Computed values

At the r²SCAN level, Ag2Au7Al3O6 [C2/m] shows an energy of formation of -1.4 eV per atom.
According to r2SCAN+rVV10, Hf$_{2}$NiSb$_{2}$ [I$\bar{4}$2d, no. 122] has an energy of formation of -0.5 eV per atom.
At the r²SCAN level, Cu$_{16}$Ta$_{3}$Nb$_{12}$WO$_{48}$ [C2, no. 5] shows an energy of formation of -2.1 eV per atom.
At the r²SCAN level, Mg9PtAu6 [Pm-3m] shows an energy of formation of -0.6 eV per atom.
According to r2SCAN+rVV10, Bi$_{2}$Be$_{3}$S$_{6}$ [I$\bar{4}$3m, no. 217] has an energy of formation of -0.8 eV per atom.
At the r²SCAN level, TaW$_{2}$B$_{2}$ [P4/mbm, no. 127] shows an energy of formation of -0.4 eV per atom.
At the r²SCAN level, CuSe2 [Pnnm] shows an energy of formation of -0.1 eV per atom. As measured, CuSe2 (Pnnm) has a formation enthalpy of -0.1489 eV/atom (powder, 298.15 K, calorimetry).
At the r2SCAN+rVV10 level, K6Tl2TaNbO6F6 [Amm2] shows an energy of formation of -2.7 eV per atom.
At the r2SCAN+rVV10 level, LaYO$_{2}$(CN$_{2}$) [P2$_{1}$/c, no. 14] shows an energy of formation of -2.4 eV per atom.
According to r²SCAN, Pd$_{9}$Ge$_{2}$Te$_{6}$ [Cm, no. 8] has an energy of formation of -0.4 eV per atom.
According to r²SCAN, Co$_{3}$NiSi$_{10}$ [P$\bar{3}$m1, no. 164] has an energy of formation of -0.3 eV per atom.
According to PBEsol, Pd6InBBi [F-43m] has an energy of formation of -0.4 eV per atom.
At the r²SCAN level, Lu$_{2}$Mg$_{3}$O$_{6}$ [Cmc2$_{1}$, no. 36] shows an energy of formation of -3.3 eV per atom.
At the r²SCAN level, PdPt$_{2}$Cu [Cmmm, no. 65] shows an energy of formation of -0.1 eV per atom.
At the r²SCAN level, LuWN$_{3}$ [C2/c, no. 15] shows an energy of formation of -1.2 eV per atom.
According to HSEsol, Na$_{2}$Sr$_{2}$(O$_{2}$)$_{3}$ [C2/m, no. 12] has an energy of formation of -1.6 eV per atom.
According to r²SCAN, HfAuGa [P6$_{3}$mc, no. 186] has an energy of formation of -0.6 eV per atom.
According to r2SCAN+rVV10, Cs2Ge2SiO7 [P-1] has an energy of formation of -2.2 eV per atom.
According to r²SCAN, YHf6Pt7Ge7 [R3] has an energy of formation of -1.1 eV per atom.
At the r²SCAN level, Sc2ZrN [P63/mmc] shows an energy of formation of -1.0 eV per atom.
At the PBEsol level, NdNiGe [I4$_{1}$md, no. 109] shows an energy of formation of -0.7 eV per atom.
At the r2SCANh level, Ag$_{8}$Cu$_{8}$AuAl$_{15}$S$_{32}$ [P$\bar{4}$, no. 81] shows an energy of formation of -0.9 eV per atom.
At the r²SCAN level, RbHfAsSe [R3m, no. 160] shows an energy of formation of -1.2 eV per atom.
At the r²SCAN level, InTaF$_{6}$ [Ia$\bar{3}$, no. 206] shows an energy of formation of -3.1 eV per atom.